DFT results

[HSE06+D3] Fe₂HfSe₄ (C2/c, #15): magnetization M = 0.00 μ_B/atom
[r²SCAN] BeAlAsTe (R3m, #160): cell volume per atom = 22.9 A^3/atom
[r2SCAN+U] hexagonal FeInO₃ (P6₃/mmc, #194): cell volume per atom = 11.8 A^3/atom; vs experimental value: volume 11.67 Å³/atom (296 K, diffraction)
[r2SCAN+rVV10] AuScTe3 (Pnma): cell volume per atom = 29.3 A^3/atom
[r2SCAN+rVV10] Mg2O(CN2) (P-3m1): heat of formation = -1.50 eV atom⁻¹
[r²SCAN] HfFe₄Ge₂ (P4₂/mnm, #136): highest magnetic moment on any atom = 2.58 μB, absolute value of the spin polarization at E_F = 20 %, ferromagnetic stabilization energy relative to the lowest competing magnetic order = 5 meV per magnetic atom
[r²SCAN] Mo₂CoNiPt₃ (Imm2, #44): mass density = 15.01 g/cm³, energy above the convex hull of competing phases = 102 meV atom⁻¹, cohesive energy E_c = 5.55 eV atom⁻¹, D(E_F) = 0.74 per eV per atom
[r²SCAN] InMo₃N₅ (P3m1, #156): magnetization M = 0.00 μ_B/atom
[TASK] P2S7 (P21/c): computed TASK band gap indirectness (E_dir − E_g) = 0.04 eV
[r2SCAN+rVV10] YBi2SbTe6 (C2/m): mass density = 6.67 g/cm³, energy above the convex hull of competing phases = 17 meV atom⁻¹, cohesive energy E_c = 3.30 eV atom⁻¹
[HSE] Mn₂O₃ (Pbca, #61): heat of formation = -1.90 eV atom⁻¹; vs experimental value: formation enthalpy -958 kJ/mol (orthorhombic)
[r²SCAN] LiCu₂NbS₄ (I-4, #82): heat of formation = -0.90 eV atom⁻¹
[r²SCAN] Fe₅Co₃Al₂₀ (Amm2, #38): incompressibility = 123 GPa
[r²SCAN] MoFe₂Ga₄ (I4/mmm, #139): highest magnetic moment on any atom = 2.78 μB, saturation magnetic polarisation J_s = 0.58 T, absolute value of the spin polarization at E_F = 42 %, ferromagnetic stabilization energy relative to the lowest competing magnetic order = 25 meV per magnetic atom
[r2SCAN+rVV10] Tl₄In₂Se₅ (P4₁32, #213), (111) slab (remark: perhaps lowered by a distortion): γ_surf = 0.23 J m-2
[r²SCAN] Sc₄ZrN₂ (I4/mmm, #139): cell volume per atom = 16.7 A^3/atom